- LiAgSe (P4/nmm), -2% biaxial strain in the (001) plane: revTPSS theoretical minimum direct energy gap 0.798 eV
- CsCu₂Br₃ (Cmcm), +1% strain along [010], no Poisson relaxation: PBE+D3(BJ) theoretical minimum direct energy gap 1.469 eV [measured: unstrained CsCu2Br3 (Cmcm): optical gap 3.89 eV (powder, photoluminescence excitation peak at room temperature)]
- BAl₇N₈ (Pm): HSE06@PBE theoretical minimum direct energy gap 5.656 eV
- YCuOS (Pmm2): PBEsol (remark: doubtful: the gap is so narrow that the bands may be crossed or inverted) theoretical minimum direct energy gap 0.411 eV